Simulation summary

Q: What does HSE06 hybrid DFT give for LuScZnIn (space group I4/mmm) (-3% biaxial strain in the (110) plane)?
A: The density of states within about 0.2 eV of the Fermi level is 0.507 states/eV per atom, the energy relative to the unstrained cell is 9.434 meV/atom and the mean in-plane stress, positive in tension is -2.464 GPa.

Q: What does PET-OMAD-S (machine-learned potential) give for marcasite FeS$_2$ (space group Pnnm) (remark: without LO-TO splitting)?
A: The highest zone-center phonon frequency is 458 cm⁻¹.
In the lab, it shows a highest zone-centre phonon of 455 cm⁻¹ (Raman scattering).